Computed values

According to revTPSS, AsCu2K4Sb (Amm2) (-3% uniaxial strain along [100]) has a directionally averaged hole effective mass (harmonic mean) of 1.566 m_e.
At the PET-OMAD-S (machine-learned potential) level, AgHg2S2ScSe2 (P1) shows an E_f of -0.59 eV/atom.
According to HSE06+D3, Ga2SSb2Se5 (Cm) has a computed energy band gap of 0.80 eV.
At the LDA level, Sr2CaHf3O9 (strontium calcium hafnium oxide) (Pm) (remark: doubtful: it includes the strain energy of another functional's geometry) shows an E_f of -3.95 eV/atom.
At the PBEsol level, intermetallic Ti2Co3Ga (R-3m) shows a DOS near E_F (about ±0.2 eV) of 0.989 states/eV per atom.
At the WC level, intermetallic MnTaNb (P3m1) (on the lattice of TiTaNb) shows a computed energy band gap of 0.00 eV.
At the MACE-MPA-0 (machine-learned potential) level, intermetallic CoRuAl (I4mm) shows a bulk modulus K of 154 GPa.
At the PBEsol level, O3-sodium cobalt oxide (R-3m) (-0.5% uniaxial strain along [1-100]) (remark: doubtful) shows an effective mass of electrons of 1.06 m_e.
According to PBEsol, RaHg2P2 (radium mercury phosphide) (P-3m1) has a computed energy band gap of 0.00 eV.
At the HSE06 level, Mg3La3NiPd2 (P-62m) (remark: doubtful: it includes the strain energy of another functional's geometry) shows an E_f of -0.59 eV/atom.
According to HSE06+D3(BJ), C34H24S2 (C2/c) has an E_f of 0.03 eV/atom.
At the PBEsol level, Au5Ge (gold germanide) (R32) shows a minimum optical phonon frequency ω_min at the Γ point (imaginary modes negative) of 26.46 cm⁻¹.
At the r²SCAN level, Y4PtAl3 (Pmm2) shows a lattice parameter along the a axis of 3.889 Å, a b-axis length of 4.399 Å, a unit cell dimension c of 11.29 Å, a calculated density of 5.428 g/cc, an average nearest-neighbor distance ⟨d_NN⟩ of 2.871 Å and a min. Al–1NN distance of 2.689 Å.
At the r²SCAN level, intermetallic Ni5Ag3 (Cmmm) (on the lattice of Ni5Cu3) shows a net spin moment of 0.27 μ_B/atom.
According to rev-vdW-DF2, VZrPtSe6 (vanadium zirconium platinum selenide) (P3m1) has a volume per atom of 22.1 A^3/atom.
According to PBEsol, NiIn2O4 (nickel indium oxide) (Imma) has a largest atomic spin magnetic moment of 1.515 μ_B.
At the HSE06+D3 level, orthorhombic silicon disulfide (Ibam) (-1% uniaxial strain along [001]) shows a computed energy band gap of 4.03 eV.
At the ωB97X level, Ba2GeS8Sr2Ti (Pm) shows a computed energy band gap of 7.94 eV.
According to HSE06, Ag2Al8Ni2RuW3 (Fmmm) has a volume per atom of 14.4 A^3/atom.
At the LDA level, Sr2LuInTe4 (strontium lutetium indium telluride) (P2/m) shows a R(589 nm) of 36.40 %, a 589 nm refractive index of 3.899, an Im(ñ) at 589 nm of 0.723, a 193 nm refractive index of 0.970 and an Im(ñ) at 193 nm of 1.839.
At the vdW-DF2 level, CsMnSb (cesium manganese antimonide) (P4/nmm) shows a directionally averaged hole effective mass (harmonic mean) of 0.855 m_e, a largest atomic spin magnetic moment of 3.625 μ_B, a MCA energy (positive for easy-axis anisotropy) of 0.175 meV atom⁻¹, a magnetocrystalline anisotropy energy density (positive for an easy axis) of 0.883 MJ/m³ and an element-resolved orbital moment for the most magnetic element of 0.056 μ_B. In experiments on CsMnSb (P4/nmm), the ordered moment is 4.31 μB (powder, for Mn, 10 K, neutron diffraction).
At the RPA@PBEsol level, intermetallic Os3Al (Fm-3m) (remark: doubtful: it includes the strain energy of another functional's geometry) shows an E_f of 0.27 eV/atom.
At the BEEF-vdW level, intermetallic Ni5CuIn9 (P31m) (remark: doubtful: it includes the strain energy of another functional's geometry) shows an E_f of -0.09 eV/atom.
At the PBEsol level, CuLu3Se7Si (P6_3) (on the lattice of La3CuSiSe7) shows an effective mass of electrons of 0.39 m_e.